hcp Pt in P6_3/mmc, #194; DFT-PBEsol; density of states within about 0.2 eV of the Fermi level: 1.888 states/eV per atom; mean Fermi velocity: 3.752 10⁵ m/s; elastic constant C11: 326.2 GPa; elastic constant C12: 356.3 GPa; elastic constant C13: 194.6 GPa; elastic constant C33: 382.5 GPa
ZnSiN2 in P-6m2; LDA (VWN); density of states within about 0.2 eV of the Fermi level: 0.390 states/eV per atom
cubic perovskite BaCrO3; MS2 (remark: not the ground state); density of states within about 0.2 eV of the Fermi level: 0.703 states/eV per atom; spin polarisation near the Fermi level: 100 %; largest spin moment on one atom: 2.005 μB
orthorhombic ordered W0.5Mo0.5 in Cmmm, #65, +2% (010) biaxial strain; DFT (r2SCAN); density of states within about 0.2 eV of the Fermi level: 0.494 states/eV per atom; mean Fermi velocity: 8.028 10⁵ m/s; mean in-plane stress, positive in tension: 8.867 GPa
tetragonal As1 C1 Na1 Ti2 in P4mm, #99, uniaxially strained by -3.6% along [100]; DFT-PBE (remark: doubtful); density of states within about 0.2 eV of the Fermi level: 0.490 states/eV per atom
orthorhombic Ag2 Cd1 in Immm, #71, -2.4% (001) biaxial strain; DFT-PBE; density of states within about 0.2 eV of the Fermi level: 0.306 states/eV per atom; mean in-plane stress, positive in tension: -2.296 GPa
Zr4LiAlC2 in P-6m2; DFT-PBEsol; density of states within about 0.2 eV of the Fermi level: 0.620 states/eV per atom
PdNiGe2 in Pmn21, -0.8% biaxial strain in the (010) plane; optB86b-vdW; density of states within about 0.2 eV of the Fermi level: 0.284 states/eV per atom; energy relative to the unstrained cell: 0.894 meV/atom; mean in-plane stress, positive in tension: -1.014 GPa
tetragonal Cu1 O2 Sn1 in P4mm, #99, +1% (001) biaxial strain; LAK; density of states within about 0.2 eV of the Fermi level: 0.340 states/eV per atom; mean Fermi velocity: 3.921 10⁵ m/s
Mn3Sn in P63/mmc, +1.6% biaxial strain in the (0001) plane, other dimensions held; DFT-PBEsol (remark: doubtful); density of states within about 0.2 eV of the Fermi level: 0.972 states/eV per atom; spin polarisation near the Fermi level: 10.48 %
Ni5Ga3 in Cmmm, +2% uniaxial strain along [001], other dimensions held; DFT-PBEsol; density of states within about 0.2 eV of the Fermi level: 0.495 states/eV per atom; energy relative to the unstrained cell: 3.514 meV/atom; uniaxial stress, positive in tension: 5.220 GPa
L10 FePd in P4/mmm; DFT-PBEsol; density of states within about 0.2 eV of the Fermi level: 0.691 states/eV per atom; mean Fermi velocity: 4.644 10⁵ m/s; spin polarisation near the Fermi level: -60.66 %; largest spin moment on one atom: 3.002 μB [lab value: ordered moment = 3.01 μB (for Fe, extrapolated from room temperature to 0 K, by neutron diffraction)]
rhombohedral Pb1 Te2 Zn1 in R-3m, #166; DFT (LDA); density of states within about 0.2 eV of the Fermi level: 0.188 states/eV per atom; mean Fermi velocity: 6.085 10⁵ m/s
orthorhombic Ca2 Ge4 Hf1 Mg2 Sc1 in Amm2, #38, +0.8% (001) biaxial strain; DFT-PBE; density of states within about 0.2 eV of the Fermi level: 0.348 states/eV per atom
trigonal ordered W0.5Mo0.5N in P-3m1, #164, uniaxially strained by -0.5% along [0001]; optB88-vdW; density of states within about 0.2 eV of the Fermi level: 0.460 states/eV per atom; mean Fermi velocity: 7.040 10⁵ m/s; energy relative to the unstrained cell: 0.536 meV/atom; uniaxial stress, positive in tension: -3.100 GPa
trigonal ordered TiS1.5Se0.5 in P3m1, #156; rev-vdW-DF2 (remark: doubtful); density of states within about 0.2 eV of the Fermi level: 0.205 states/eV per atom
trigonal Hf1 N1 Ta1 in P31m, #157; DFT (r2SCAN); density of states within about 0.2 eV of the Fermi level: 0.333 states/eV per atom
InGaPSb in R3m, -2.4% uniaxial strain along [0001]; DFT-PBE; density of states within about 0.2 eV of the Fermi level: 0.139 states/eV per atom
YHg in Pm-3m, +2% biaxial strain in the (001) plane; LDA (VWN); density of states within about 0.2 eV of the Fermi level: 1.166 states/eV per atom; mean Fermi velocity: 3.202 10⁵ m/s
orthorhombic Cd1 O4 Sn3 in Pmm2, #25, 6 GPa; r²SCAN+D3(BJ) (remark: doubtful); density of states within about 0.2 eV of the Fermi level: 0.089 states/eV per atom
orthorhombic Co5 Ru1 in Amm2, #38, biaxially strained by +3% in the (100) plane, cell otherwise fixed; DFT-PBEsol; density of states within about 0.2 eV of the Fermi level: 1.162 states/eV per atom; spin polarisation near the Fermi level: -18.63 %; largest spin moment on one atom: 1.724 μB; mean in-plane stress, positive in tension: 15.33 GPa
face-centered cubic K; DFT-PBEsol; density of states within about 0.2 eV of the Fermi level: 0.755 states/eV per atom; mean Fermi velocity: 8.123 10⁵ m/s; shear modulus (Hill average): 1.34 GPa; Young's modulus (Hill average): 3.60 GPa; elastic constant C11: 4.32 GPa; elastic constant C12: 3.51 GPa [lab value: K (Im-3m): shear modulus = 0.9 GPa (Voigt-Reuss-Hill average of measured elastic constants); K (phase not stated): Young's modulus = 3.53 GPa (83 K)]
cubic Ga2 Ru1 Sc1 in Fm-3m, #225; r²SCAN+SOC; density of states within about 0.2 eV of the Fermi level: 0.400 states/eV per atom; mean Fermi velocity: 5.680 10⁵ m/s
Hf2Ti7 in Amm2, +1% uniaxial strain along [100]; SCAN; density of states within about 0.2 eV of the Fermi level: 0.827 states/eV per atom